Calculated properties

formula, space group, case, lab value, theory, remark, result
Ge2Bi2Se5, -, "sheet, +1% biaxial strain in its plane", -, PBEsol, -, hole eff. mass (directional harmonic avg.) 0.776 m_e; E_strain 1.326 meV atom⁻¹; mean in-plane 2D stress (positive = tensile) 1.540 N/m
CrAsSiO, Pmmn, 90° spiral magnetic order, -, PBEsol, -, magnetic moment per atom 0.00 μB per atom
OCl2, I41/amd, at 0.5 GPa, -, HSE06+D3, -, calculated lowest direct bandgap 3.156 eV
TlScSe2O8, P-3m1, lattice fixed to that of ScTlS2O8, -, rSCAN, -, calculated lowest direct bandgap 4.748 eV
Ga3B3As4P2, P3m1, -, -, SevenNet-l3i5 (machine-learned potential), -, volume 17.3 A^3/atom
AlFe3N4, R3m, "+2.4% biaxial strain parallel to (0001), zero out-of-plane strain", -, PBEsol, doubtful, E_strain 19.68 meV atom⁻¹
HfNbO4, I-4m2, -, -, SevenNet-0 (machine-learned potential), without LO-TO splitting, highest-frequency Γ mode without LO–TO splitting 462 cm^-1
Ca2HfTiO6, P4/mcc, -, -, HSE06, -, volume 12.0 A^3/atom
MgCN2, R-3m, -, -, B3LYP, -, calculated bandgap energy 5.51 eV
AgScBaSe3, P2_1/m, under biaxial strain of -1.6% in the (001) plane, -, HSE06, -, calculated bandgap energy 1.45 eV
mercury chromite, I4_1/amd, -, "HgCr2O4 (Fd-3m): ordered moment 1.74 μB (for Cr, assuming a single magnetic phase, at a low temperature, by neutron diffraction, on a polycrystal)", r²SCAN, -, largest on-site spin moment 2.432 μB
GaCd2LiTe4, I-42m, -, -, vdW-DF-C09, -, E_form -0.44 eV/atom